DFT results

ordered AgCdI1.5Cl1.5 (Cm) by PBEsol+D3(BJ) → mean atomic volume 27.2 A^3/atom
LaGa3Al2 (P-3m1) by r2SCAN-L → mean atomic volume 20.0 A^3/atom
Pt6InGe (I-42m) by PBEsol → mean atomic volume 15.5 A^3/atom
VMoNbC3 (Imm2) by PET-OMat-S (machine-learned potential) → mean atomic volume 10.3 A^3/atom
InGa5Sb6 (P3m1) by HSE06 → mean atomic volume 29.9 A^3/atom
CsAgAu2Se2 (C2/m) by PET-OMat-S (machine-learned potential) → mean atomic volume 35.1 A^3/atom
Lu2Ge2O7 (C2/m) by r2SCAN → mean atomic volume 13.7 A^3/atom [measured: Lu2Ge2O7 (P41212): volume 12.43 Å³/atom (diffraction)]
AgTl2AlF6 (Fm-3m) by SevenNet-l3i5 (machine-learned potential) → mean atomic volume 16.1 A^3/atom
Rb6OTe2 (Fm-3m) by PBEsol → mean atomic volume 36.5 A^3/atom
tetragonal double perovskite Sr2GaSbO6 by PBEsol → mean atomic volume 12.2 A^3/atom
ordered Sn0.375Si0.625 (R3m) by GFN1-xTB (tight binding) → mean atomic volume 25.2 A^3/atom
CaCu2Si2N (Fmmm) by PBEsol → mean atomic volume 14.5 A^3/atom
ordered Sc0.25Al0.75N (P3m1), -3% (0001) biaxial strain by PBEsol → mean atomic volume 10.9 A^3/atom
zircon-type LuPO4 (I41/amd), at 8 GPa by r2SCAN → mean atomic volume 11.0 A^3/atom [measured: LuPO4 (I41/amd) at ambient pressure: volume 11.40 Å³/atom (diffraction)]
K2BiF6 (P-3m1) by AM05 → mean atomic volume 17.4 A^3/atom
Y2HfGa5 (I4mm) by r2SCAN → mean atomic volume 19.8 A^3/atom
ordered MgSe0.4Te0.6 (I-4m2), +0.8% strain applied along the [001] axis by TM → mean atomic volume 30.1 A^3/atom
BaSr3Hg4In4 (Pm) by PET-OMat-S (machine-learned potential) → mean atomic volume 30.7 A^3/atom
scheelite-type ZrGeO4, at 10 GPa by rigid-ion Morse (force field) → mean atomic volume 10.2 A^3/atom [measured: ZrGeO4 (I41/a) at ambient pressure: volume 10.41 Å³/atom (diffraction)]
CdBe2S3 (I-4m2) by PET-OMAD-S (machine-learned potential) → mean atomic volume 17.2 A^3/atom
Sc2Ru3Sn (P-3m1) by PET-OMat-S (machine-learned potential) → mean atomic volume 16.6 A^3/atom
LiGeN (P63mc) by mBEEF → mean atomic volume 11.9 A^3/atom
Ga4NAs2P (P3m1) by HSE06 → mean atomic volume 19.3 A^3/atom
K4H3F (I4/mmm), at 1.5 GPa by r2SCAN+D3(BJ) → mean atomic volume 19.4 A^3/atom